Simulation summary

MnFeGe (space group Pmmn); SCAN+rVV10; calculated band gap: 0.00 eV
Sc4SrCaO8 (space group P-31m); DSH; calculated band gap: 6.15 eV
Nb3TaGa4O16 (space group C2), ε_[001] = -3.6%, uniaxial; evGW0@r²SCAN; calculated band gap: 5.18 eV
Al3GaN2As2 (space group Cm); r²SCAN; calculated band gap: 0.00 eV
TiNbN (space group P4/nmm); HSE06; calculated band gap: 0.00 eV
WMoP2Sb2 (space group Cm), -2.4% biaxial strain in the (001) plane; r²SCAN; calculated band gap: 0.00 eV
half-Heusler CoTiAs; PBEsol; calculated band gap: 1.35 eV
Hf2Zr4FeSn2 (space group Amm2); HISS; calculated band gap: 0.00 eV
RbYS2 (space group R-3m), +2.4% shear strain between [11-20] and [0001]; PBEsol; calculated band gap: 2.15 eV [experimental value: RbYS2 (R-3m): band gap = 4.04 eV (doped, band edge in photoluminescence excitation)]
Cd6STe5 (space group C2/m); PBEsol; calculated band gap: 0.00 eV
AuBa2N (space group R-3m); r²SCAN; calculated band gap: 0.76 eV
Pt3TaSe8 (space group C2/m), under an applied pressure of 2 GPa; HSE06+D3(BJ); calculated band gap: 0.00 eV
V5W2Cr (space group I4/mmm); PBEsol; calculated band gap: 0.00 eV
WPbO4 (space group I4_1/amd); GW (G₀W₀@r²SCAN); calculated band gap: 5.76 eV [experimental value: WPbO4 (I41/a): optical gap = 4.3 eV (exciton peak from polarized reflectivity)]
AgNi2Mg6 (space group P-3m1), lattice fixed to that of Mg6Ir2Ag; optB86b-vdW; calculated band gap: 0.00 eV
CuAgCa2S2F2 (space group P-4m2), lattice fixed to that of Sr2AgCuS2F2; B1WC; calculated band gap: 2.01 eV